Calculated properties

Formula & Symmetry & System & Method & Remark & Result & observed \\
\hline
AuAg & Pmma & (110) surface, 12.2 Å film & HSEsol & - & calculated band gap 0.00 eV & - \\
LiMgPdSn-type CrFeCoGe & - & - & BEEF-vdW & - & net magnetic moment 0.75 μB per atom & saturation moment per atom 0.7625 μB (polycrystal, 1.8 K, VSM) \\
silver monofluoride(10$\bar{1}$0) slab & #194 & 5.3 Å film & HSE12 & doubtful: the cell's symmetry or starting geometry may have kept it from a lower structure & electron affinity 5.17 eV & - \\
cesium rubidium rhodium oxide (Cs$_{3}$RbRhO$_{4}$) & #8 & - & DFT-PBEsol & doubtful: two programs disagree under PBEsol & mean electron effective mass 3.16 electron masses & - \\
intermetallic NbAgIn$_{2}$ & #123 & Li atom occupying an Ag lattice site (LiAg), 1 in 8 & r2SCAN+D3(BJ)-ATM & - & substitution energy -0.44 eV & - \\
TaMoSe3Te & Cm & sheet, 2 layers & MS-B86bl & - & work function 5.04 eV & - \\
InB4P5 & Imm2 & Cd substituting for In, 1 in 5 & DFT (r2SCAN) & - & density of states within about 0.4 eV of the Fermi level 0.085 states/eV per atom & - \\
gold antimonide (Au$_{3}$Sb$_{2}$) & #72 & (010) surface plane, 11.3 Å film & DFT (r2SCAN) & - & mean distance to the nearest neighbour 2.741 Å; distance between the film's outermost nuclei 8.937 Å; shortest distance between two atoms 2.685 Å & - \\